PBE0@PBE predicts that rutile GeO2 has a calculated band gap of 4.2 eV. As measured, GeO2 (P42/mnm) has a band gap of 4.68 eV (rutile, 10 K, optical absorption).

DFT-PBEsol predicts that defect chalcopyrite Ga2HgSe4 (under uniaxial strain of +1.5% in the [001] direction, other dimensions fixed) has a mean distance to the nearest neighbour of 2.464 Å, a shortest distance from Ga to its first shell of neighbours of 2.430 Å and a longest distance from Ga to its first shell of neighbours of 2.436 Å.